Cu2CoSnS4 (I-42m)
functional: B3LYP
volume per atom: 20.9 Å³ per atom
observed: volume 19.63 Å³/atom (diffraction)

hessite (Ag2Te)
functional: DFT-PBEsol
volume per atom: 21.8 Å³ per atom
observed: volume 22.58 Å³/atom (295 K, diffraction)

YNiAl2 (Cmcm)
functional: vdW-DF3-opt2
volume per atom: 17.6 Å³ per atom

bismuth manganese telluride Bi2MnTe4 (R-3m)
functional: DFT-PBE
volume per atom: 33.3 Å³ per atom
observed: volume 31.69 Å³/atom (diffraction)

RbSc(SeO3)2 (P63mc)
functional: DFT-r2SCAN
volume per atom: 16.8 Å³ per atom
observed: volume 16.57 Å³/atom (298 K, diffraction)

hcp Ho
functional: BEEF-vdW
volume per atom: 31.2 Å³ per atom
observed: volume 31.12 Å³/atom (diffraction)

BiTaO4 (Pnna)
functional: DFT-PBE
volume per atom: 14.4 Å³ per atom
observed: volume 13.72 Å³/atom (diffraction)

K3SmGa3B12S12I (P6322)
functional: r2SCAN+D3
volume per atom: 20.6 Å³ per atom
observed: volume 21.05 Å³/atom (293 K, diffraction)

In2BP3O12 (P63/m)
functional: PBE+D3
volume per atom: 12.8 Å³ per atom
observed: volume 12.42 Å³/atom (293 K, diffraction)

europium ruthenium antimonide EuRu4Sb12 (Im-3)
functional: B3LYP
volume per atom: 24.9 Å³ per atom

manganese tungsten oxide MnWO4 (P2/c)
functional: B3LYP
volume per atom: 11.9 Å³ per atom
observed: volume 11.50 Å³/atom (diffraction)

Na3WO4Cl (P4/nmm)
functional: DFT-r2SCAN
volume per atom: 16.6 Å³ per atom
observed: volume 16.83 Å³/atom (293 K, diffraction)

cesium silver titanium sulfide Cs2Ag2TiS4 (P42/mcm)
functional: HSEsol
volume per atom: 27.0 Å³ per atom
observed: volume 27.35 Å³/atom (153 K, diffraction)

Na3VB6O13 (P212121)
functional: r2SCAN+D3
volume per atom: 10.3 Å³ per atom
observed: volume 10.77 Å³/atom (273 K, diffraction)

bütschliite K2Ca(CO3)2
functional: r2SCAN+rVV10
volume per atom: 13.4 Å³ per atom
observed: volume 13.80 Å³/atom (diffraction)

C40 NbSi2 (P6222)
functional: r2SCAN-L
volume per atom: 14.6 Å³ per atom
observed: volume 14.60 Å³/atom (diffraction)